[PBEsol] Na2HgSnSSe3 (Cm): E_form = -0.60 eV/atom
[PBEsol] NbMoSiGe (Pmm2): crystal density = 7.692 g cm⁻³, mean nearest-neighbour (NN) spacing = 2.568 Å, length of lattice vector a = 3.034 Å, unit-cell edge length b = 7.613 Å, unit-cell parameter c = 5.414 Å, mean Nb-site bond distance (CN = 12) = 2.872 Å
[HSE06] CaPdAl6 (P4/mmm), -2.4% biaxial strain in the (001) plane: cell volume per atom = 19.0 Å³/atom
[PBEsol] InGa5Sb6 (P3m1): E_form = -0.10 eV/atom
[HSE06] Ga4PAsSb2 (Pmm2), -1.5% uniaxial strain along [010]: cell volume per atom = 24.9 Å³/atom
[PBEsol] NbVO5 (Pmn21), +2.4% biaxial strain in the (001) plane: lowest zone-centre optic mode frequency (negative when imaginary) = -85.52 1/cm, average high-frequency dielectric constant = 5.389, n_∞ (orientational average) = 2.321
[r²SCAN] α-TiPt, +1% biaxial strain in the (001) plane: electronic density of states near the Fermi level (within about 0.2 eV) = 0.896 states/eV per atom, mean Fermi velocity ⟨v_F⟩ = 3.546 10⁵ m/s, E_strain = 3.827 meV per atom, average in-plane normal stress (+ tensile, − compressive) = 3.812 GPa
[PET-OMAD-S (machine-learned potential)] 15R-ZnS (R3m), -0.8% biaxial strain in the (0001) plane: cell volume per atom = 19.0 Å³/atom; vs experimental value: unstrained ZnS (15-layer polytype, R3m): volume = 19.85 Å³/atom (diffraction)
[PBEsol] L12 Pt3In, -0.8% biaxial strain in the (111) plane: lowest zone-centre optic mode frequency (negative when imaginary) = 103.3 1/cm
[HSE06] high-temperature tetragonal NbPO5, +1.6% biaxial strain in the (100) plane: computed bandgap energy = 4.96 eV
[SG4] NbAuLi (Cmme), at 3 GPa: cell volume per atom = 15.6 Å³/atom
[HSE06] Ta4Mo (R-3m), +1.5% uniaxial strain along [11-20]: electronic density of states near the Fermi level (within about 0.2 eV) = 0.844 states/eV per atom, E_strain = 2.184 meV per atom, longitudinal stress in uniaxial tension (+) or compression (−) = 2.794 GPa
[PBEsol] Hf2TiGeO8 (C222) (remark: doubtful: two programs disagree under PBEsol): static relative permittivity = 29.2
[HSE06] β-NaFeO2-type MgSiN2, +2.25% biaxial strain in the (100) plane: computed bandgap energy = 5.27 eV; vs experimental value: unstrained MgSiN2 (Pna21): band gap = 5.6 eV (X-ray emission and absorption)
[HSE06] ScTe2 (C2/m): cell volume per atom = 27.0 Å³/atom
[PBEsol] HfNi2Cu (I4/mmm): elastic modulus C13 = 145.3 GPa, elastic modulus C33 = 267.5 GPa, elastic modulus C44 = 94.65 GPa, direction-averaged Drude plasma frequency = 4.547 eV, in-plane Drude plasma frequency = 4.489 eV, free-carrier plasma energy in the c direction = 4.661 eV
[PBEsol] La2Ag2O5 (C2/m), -3% biaxial strain in the (100) plane (remark: without LO-TO splitting): maximum zone-center phonon frequency (no LO-TO splitting) = 607 1/cm
[LDA] Ba2LuPO6 (Fm-3m): harmonic mean of the directional hole effective masses = 1.783 m₀
[r²SCAN] ordered InAs0.4Sb0.6 (R-3m): cell volume per atom = 26.1 Å³/atom
[HSE06+D3] LaFClI (R3m), -0.75% biaxial strain in the (0001) plane (remark: without LO-TO splitting): maximum zone-center phonon frequency (no LO-TO splitting) = 313 1/cm
[r²SCAN] BaNb2F6 (P-31m): highest zone-center phonon frequency of the computed cell = 513.2 1/cm
[MACE-MPA-0 (machine-learned potential)] VSe (P63/mmc), +2% uniaxial strain along [0001] (remark: not the ground state): lowest zone-centre optic mode frequency (negative when imaginary) = 156.8 1/cm
[SCAN] Y2AlGaN4 (C2/m) (remark: doubtful: it includes the strain energy of another functional's geometry): E_form = -1.21 eV/atom
[r2SCAN+rVV10] HfV2S4Se2 (P-3m1): elastic modulus C13 = 11.86 GPa, elastic modulus C33 = 36.84 GPa, elastic modulus C44 = 9.76 GPa, max. atomic spin moment m_s = 1.266 μB, Poisson's ratio ν_H in the Hill approximation = 0.340
[r²SCAN] TiN, +1.2% biaxial strain in the (111) plane: electronic density of states near the Fermi level (within about 0.2 eV) = 0.419 states/eV per atom, mean Fermi velocity ⟨v_F⟩ = 7.081 10⁵ m/s, direction-averaged Drude plasma frequency = 7.726 eV, in-plane Drude plasma frequency = 7.671 eV, free-carrier plasma energy in the c direction = 7.835 eV, ⟨ρλ⟩ (orientational average) = 6.111 10⁻¹⁶ Ω m²; vs experimental value: unstrained TiN (Fm-3m): plasma energy = 7 eV
[HSE06] famatinite (Cu3SbS4), +2% uniaxial strain along [100] (remark: doubtful): computed bandgap energy = 0.79 eV; vs experimental value: unstrained Cu3SbS4 (famatinite, I-42m): band gap = 0.74 eV (298 K)
[LDA] CoP2O6 (P-31m) (remark: not the ground state): magnetization M = 0.33 Bohr magnetons per atom
[r²SCAN] ZrAg5Sb (P4/mmm): crystal density = 8.641 g cm⁻³, mean nearest-neighbour (NN) spacing = 2.915 Å, length of lattice vector a = 4.223 Å, unit-cell parameter c = 8.107 Å, average Ag-site bond length (first coordination sphere) = 2.959 Å
[r²SCAN] RbAu3Te2 (P-3m1): E_form = -0.41 eV/atom
[WC] ordered Cd0.75Zn0.25Te (Pmm2): E_form = -0.25 eV/atom
[r²SCAN] In5P2AsSb2 (R3m): cell volume per atom = 29.9 Å³/atom
[PET-OMAD-S (machine-learned potential)] Cs2ZnGeCl6 (Fm-3m): lowest zone-centre optic mode frequency (negative when imaginary) = 27.53 1/cm